Q: What does r2SCAN give for H2 Li3 P1 [R3c]?
A: The ρ is 1.37 g cm⁻³, the E_hull (compound itself excluded from the hull) is 61 meV atom⁻¹ and the cohesive energy (E_coh) is 2.60 eV/atom.

Q: What does a fit to the RPA's screening (on r2SCAN's bands) give for Li3 O2 P1 S2 [P2₁/c]?
A: The screening parameter μ is 1.29 Å⁻¹.

Q: What does r2SCAN give for Fe2P-type Mn₂P (remark: the magnetic order is undecided)?
A: The highest magnetic moment on any atom is 3.47 μB, the magnetization is 1.29 T, the absolute value of the spin polarization at EF is 33 % and the energy gain of the FM state over the most stable alternative spin configuration is -26 meV per magnetic atom.
Experiment gives it an ordered moment of 0.02 μB (hexagonal, for Mn, 4.2 K, Mn I site).

Q: What does r2SCAN, for the best-conducting or the mean polarisation give for Ca1 Hg2 Mg1 [Fm-3m]?
A: The energy of the lowest-lying plasmon mode for the most conducting or the mean polarization is 9.53 eV.

Task: estimate the r2SCAN result for K1 N2 Ta1 [Cm].
Answer: V/N 13.8 Å3/atom

Task: estimate the PBEsol, Reuss's bound at 300 K result for V3P [Pm-3n].
Answer: Reuss-averaged bulk modulus at 300 K (PBEsol) 223.1 GPa

Task: estimate the r2SCAN result for Na1 Nb2 O6 Rb1 [Pm].
Answer: V/N 13.1 Å3/atom

Q: What does r2SCAN give for Ba2 Li1 Sb1 Te1 [P-6m2]?
A: The ε∞ is 6.78.

Q: What does r2SCAN+rVV10 give for As2 Ge2 Mg1 Se2 [P-3m1]?
A: The magnetic moment per atom is 0.00 μB per atom.

Q: What does r2SCAN give for Sc2RuIn [Fm-3m]?
A: The ρ is 6.68 g cm⁻³, the E_hull (compound itself excluded from the hull) is 142 meV atom⁻¹, the cohesive energy (E_coh) is 4.70 eV/atom and the N(EF) is 0.53 per eV per atom.

Q: What does r2SCAN give for Hf2NiIr4Pt [P4/mmm]?
A: The E_hull (compound itself excluded from the hull) is 20 meV atom⁻¹ and the N(EF) is 0.51 per eV per atom.

Task: estimate the r2SCAN result for ThCr2Si2-type SrCo₂P₂.
Answer: formation energy per atom -0.84 eV/atom

Q: What does an optimally tuned hybrid (PBE-based, with a spin-orbit correction) give for Ba1 I2 [R3m]?
A: The calculated lowest direct band gap minus fundamental band gap from the optimally tuned hybrid is 0.33 eV.

Task: estimate the GW (G0W0 from r2SCAN) result for Cd1 P2 Si1 [Pca2₁] (start: r²SCAN).
Answer: calculated E_gap 2.36 eV
When Cd1 P2 Si1 (I-42d) is measured, the band gap is 2.2 eV.

Q: What does r2SCAN give for ferroelectric LiTaO₃ [R3c]?
A: The compression modulus is 133 GPa.
Measurements on it find a bulk modulus of 125.9 GPa (single crystal, 298 K, constant E, Reuss value from measured single-crystal elastic constants).

Task: estimate the evGW0 from r2SCAN result for Li2 Mg1 Sn1 Te4 [I-42m].
Answer: lowest direct quasiparticle bandgap at the evGW₀ level 2.53 eV

Q: What does phonons alone in r2SCAN, at 300 K give for Al2 Ba3 Sn2 [Immm]?
A: The electron MFP at 300 K from r²SCAN is 5.8 nm.

Task: estimate the r2SCAN with independent particles and HSE06's gap result for As1 P1 Se3 [P3] (gap: HSE06, wavelength: 589, thickness: 50).
Answer: variation of the optical absorption onset with polarisation 0.01 eV, linear absorption coefficient at a wavelength of 589 nm 23.35 per μm, maximum theoretical power conversion efficiency (PCE) of a solar absorber layer 50 nm thick 23.5 % and independent-particle electronic dielectric constant 14.30

Task: estimate the r2SCAN result for Ga1 La1 O3 [I4/mcm].
Answer: V/N 11.8 Å3/atom
When Ga1 La1 O3 (Pnma) is measured, the volume is 11.78 Å³/atom (diffraction).

Q: What does r2SCAN give for Nb7 S1 Ti2 [Amm2]?
A: The formation energy per atom is -0.30 eV/atom.

Task: estimate the r2SCAN result for KCu3Te3 [Pm-3n].
Answer: magnetic moment per atom 0.00 μB per atom

Task: estimate the r2SCAN result for Ga1 Li1 Mg2 [Fm-3m].
Answer: planar-surface αs 35 %, −ε′/ε″ (250 nm) 3.03, 250 nm reflectivity 81 % and daylight transmittance at a film thickness of 10 nm 5 %

Q: What does r2SCAN give for Br1 Cl1 Sr1 [P-62m]?
A: The r2SCAN product of volumetric thermal expansion coefficient and isothermal bulk modulus at 300 K is 3.01 MPa/K.

Task: estimate the r2SCAN+rVV10 result for F2 H1 In1 O1 [Pnma].
Answer: magnetic moment per atom 0.00 μB per atom

Task: estimate the r2SCAN result for Au1 Ba5 Li1 [P-6m2].
Answer: ρ 4.09 g cm⁻³, cohesive energy (E_coh) 2.44 eV/atom and N(EF) 0.64 per eV per atom

Q: What does r2SCAN give for N1 Zr2 [I4₁/amd]?
A: The electrical resistivity at 300 K is 46.2 μΩ-cm.

Q: What does PBEsol, quasi-harmonic to first order give for C2 Sm1 Ta1 [R-3m]?
A: The PBEsol coefficient of linear thermal expansion (CLTE) at 300 K, averaged over the three axes is 7.3 ppm/°C, the PBEsol mean coefficient of linear thermal expansion (CLTE) between 300 and 1000 K is 8.4 ppm/°C, the mode-averaged Grüneisen parameter at 300 K calculated with the PBEsol functional is 1.92 and the PBEsol thermal pressure coefficient at 300 K is 4.67 MPa/K.

Q: What does r2SCAN give for Ge1 Ru1 Sc1 [P-62m]?
A: The root mean square Fermi velocity is 4.17 10⁵ m/s and the plasma energy ratio max(ħω_p)/min(ħω_p) is 7.41.

Q: What does Boltzmann equation in PET-MAD, on a structure that the potential relaxed and DFT didn't give for Cs3AgSi4 [Pmmn] (temperature: 300)?
A: The direction-averaged lattice thermal conductivity at 300 K from the phonon BTE with a machine-learning interatomic potential is 0.34 W/m·K, the κL along the highest-κL direction (BTE, MLIP, 300 K) is 0.46 W/m·K, the min. principal κL (300 K, BTE, MLIP) is 0.24 W/m·K, the max-to-min anisotropy ratio of the phonon thermal conductivity at 300 K from BTE calculations with a machine-learned force field is 1.95, the mean phonon thermal conductivity κph at 300 K for isotopically pure material (Boltzmann transport, machine-learned force field) is 0.34 W/m·K and the average fractional linewidth Γ/ω at T = 300 K from the phonon BTE with an ML potential is 6.5 %.

Task: estimate the r2SCAN result for Al2 Li1 Pt1 [Fm-3m].
Answer: minimum over directions of the r2SCAN phonon-limited resistivity ρ at 300 K 6.30 μΩ-cm, resistivity anisotropy ρ_max/ρ_min (r2SCAN) 1, ρph(77 K) from Ziman's formula with r2SCAN 0.78 μΩ-cm, temperature coefficient of the phonon-limited resistivity at 300 K in r2SCAN 0.398 % per K, r2SCAN Drude scattering time τ at 300 K 15.2 fs and r2SCAN plasma frequency 7.15 eV

Task: estimate the r2SCAN result for Li2MgPdO3 [Pmmn].
Answer: ρ 4.47 g cm⁻³, E_hull (compound itself excluded from the hull) 29 meV atom⁻¹ and cohesive energy (E_coh) 4.39 eV/atom

Q: What does GW (G0W0 from r2SCAN) give for Br3 Na1 Nb2 O4 [Cmm2] (start: r²SCAN)?
A: The calculated E_gap is 3.05 eV.